* rocksalt indium monoselenide: DFT (r2SCAN) mean atomic volume 25 Å3/atom
* MnP-type PtGe (space group Pnma), +1.5% biaxial strain in the (100) plane: DFT-PBEsol mean atomic volume 16 Å3/atom; vs observed: unstrained PtGe (Pnma): volume 16.08 Å³/atom (diffraction)
* trigonal Zr3C2 (space group P-3m1), -1.5% biaxial strain in the (11-20) plane: DFT-PBEsol mean atomic volume 15 Å3/atom
* tetragonal BiCu2LiS4 (space group I-42m): WC mean atomic volume 21 Å3/atom
* triclinic SnSi5C6 (space group P1): DFT (LDA) mean atomic volume 11 Å3/atom
* rhombohedral SnGe4SiN8 (space group R3m): SCAN+rVV10 mean atomic volume 10 Å3/atom
* orthorhombic IrMo5 (space group Cmmm): DFT-PBEsol mean atomic volume 15 Å3/atom
* β-Ga2O3 (space group C2/m), +2% uniaxial strain along [010]: DFT (r2SCAN) mean atomic volume 11 Å3/atom; vs observed: unstrained Ga2O3 (C2/m): volume 10.44 Å³/atom (273 K, diffraction)
* L12 Ru3Nb, -1% uniaxial strain along [001]: DFT (LDA) mean atomic volume 14 Å3/atom
* hexagonal Mg6SeS5 (space group P-62m): PET-OMAD-S (machine-learned potential) mean atomic volume 18 Å3/atom
* orthorhombic AlBNP (space group Pmc21), -1.5% biaxial strain in the (100) plane: SCAN+rVV10 mean atomic volume 11 Å3/atom
* In4SbBi3 (space group P-43m): HISS mean atomic volume 37 Å3/atom
* tetragonal Al2NaRbSi2 (space group P4mm): DFT-PBEsol mean atomic volume 25 Å3/atom
* MgZn2SSe2 (space group I-4m2): mBEEF mean atomic volume 23 Å3/atom
* cubic Cu4CoTa (space group F-43m): PET-OMat-S (machine-learned potential) mean atomic volume 13 Å3/atom
* monoclinic MgCa2N2 (space group C2/m), -1% biaxial strain in the (001) plane: MACE-MPA-0 (machine-learned potential) mean atomic volume 17 Å3/atom